First-principles data

When Br2CsI in P63/mmc is calculated with GGA-PBEsol (remark: without LO-TO splitting), the maximum zone-center phonon frequency (no LO-TO splitting) is 207 cm⁻¹.
We ran GGA-PBEsol on In2Mg in I4/mmm (remark: without LO-TO splitting) and found that its maximum zone-center phonon frequency (no LO-TO splitting) is 184 cm⁻¹.
When CoIrV6 in I4/mmm is calculated with MACE-MPA-0 (machine-learned potential) (remark: without LO-TO splitting), the maximum zone-center phonon frequency (no LO-TO splitting) is 283 cm⁻¹.
When ZnMn2TiO6 in R3 is calculated with r²SCAN (remark: without LO-TO splitting), the maximum zone-center phonon frequency (no LO-TO splitting) is 667 cm⁻¹.
We ran r²SCAN on Co2MnPdV4 in I4/mmm (remark: doubtful; without LO-TO splitting) and found that its maximum zone-center phonon frequency (no LO-TO splitting) is 307 cm⁻¹.
When Ni5SnSb in P4/mmm is calculated with SevenNet-0 (machine-learned potential) (remark: without LO-TO splitting), the maximum zone-center phonon frequency (no LO-TO splitting) is 232 cm⁻¹.
When CO2 in Cmce (P = 0.5 GPa) is calculated with rVV10 (remark: without LO-TO splitting), the maximum zone-center phonon frequency (no LO-TO splitting) is 2297 cm⁻¹. Experiment gives CO2 (alpha-CO2 (cubic), Pa-3) a highest zone-centre phonon of 2344 cm⁻¹ (film, 65 K, infrared transmission spectroscopy).
We ran r²SCAN on SSiZr in P4/nmm ((110)-plane biaxial strain: -2%) (remark: without LO-TO splitting) and found that its maximum zone-center phonon frequency (no LO-TO splitting) is 390 cm⁻¹. When unstrained SSiZr (tetragonal PbFCl-type, P4/nmm) is measured, the highest zone-centre phonon is 347 cm⁻¹ (single crystal, 300 K, Raman spectroscopy).
We ran PET-MAD-S 1.6 (machine-learned potential) on Au5Pt3 in Cmmm (remark: doubtful: it relaxed to a cell whose proportions differ from the given one's by over 8%; without LO-TO splitting) and found that its maximum zone-center phonon frequency (no LO-TO splitting) is 156 cm⁻¹.
When CaYCu2Ga in Imm2 is calculated with MACE-MPA-0 (machine-learned potential) (remark: without LO-TO splitting), the maximum zone-center phonon frequency (no LO-TO splitting) is 183 cm⁻¹.
When Ag4CoNi2Pt in I4mm is calculated with EAM (force field) (remark: without LO-TO splitting), the maximum zone-center phonon frequency (no LO-TO splitting) is 223 cm⁻¹.
We ran MACE-MPA-0 (machine-learned potential) on GePt3SiTi in P-6m2 (remark: without LO-TO splitting) and found that its maximum zone-center phonon frequency (no LO-TO splitting) is 240 cm⁻¹.